Computed values

1. BrF2Na (#194), 4 GPa: evGW0@PBEsol computed bandgap 5.13 eV
2. Ca2Sb2O7 (C2/m): mBEEF (remark: doubtful: the cell isn't fully relaxed) computed bandgap 3.06 eV; vs measured: Ca2Sb2O7 (Imma): optical gap 4.5 eV (from a Tauc plot, at an unstated temperature, by diffuse reflectance, on a powder)
3. BeN2Sr2 (#139): HSE06 computed bandgap 1.84 eV
4. Ga2SnTe4 (C2/m): HSE06 computed bandgap 0.00 eV
5. MgGaAlSeS2Te (P1), -1.6% biaxial strain in the (001) plane: HSE06 computed bandgap 2.94 eV
6. Mg2O4Si (#122), 3 GPa: TASK computed bandgap 7.64 eV; vs measured: Mg2O4Si (forsterite, Pnma) at ambient pressure: band gap 8.7 eV (300 K, normal-incidence specular reflectance)
7. In2CF2 (P-3m1): v2-sregTM computed bandgap 0.00 eV
8. Ni2V3 (#139), +2% uniaxial deformation along [001]: HSE06 computed bandgap 0.00 eV
9. AuV (#129), 16 GPa: r2SCAN-L computed bandgap 0.00 eV
10. I2Lu2Pb (#166): HISS computed bandgap 0.54 eV
11. Br3Cs2Rb (#164): HSE06 computed bandgap 5.41 eV
12. Ti6PdSb2 (P-62m): LAK computed bandgap 0.00 eV
13. Br3I2In3Tl2 (#12): r²SCAN computed bandgap 1.54 eV
14. Y6WO12 (R-3), -1.5% biaxial strain in the (11-20) plane: HSE06 computed bandgap 4.51 eV
15. TlGeGaF6 (P3): r²SCAN computed bandgap 5.18 eV
16. TaB2F8 (C2/m): HSE06 (remark: doubtful: a missing or small moment may come from starting with too little spin, or none) computed bandgap 0.00 eV
17. CuMoTi2 (#123): HSE03+SOC computed bandgap 0.00 eV
18. K2NiF4-type Ca2O4Si, strained +3% in shear between [001] and [100]: TASK computed bandgap 5.98 eV
19. C3BrN (P21/m): HSE06+D3 computed bandgap 4.91 eV
20. Cl2FOP (#14), 4 GPa: DD-RSH-CAM computed bandgap 9.61 eV
21. Ba4Hf3O10 (#139), 4 GPa: r2SCAN0 computed bandgap 6.34 eV
22. PdIn2 (Fm-3m): HSE06 computed bandgap 0.00 eV
23. Mg2O3Zn (#129), +1.5% uniaxial deformation along [100]: HSE06 computed bandgap 4.11 eV
24. MgZn (#65): r2SCAN-L computed bandgap 0.00 eV; vs measured: MgZn (oP4 (AuCd type), Pmma): band gap 0 eV (a metal, no gap)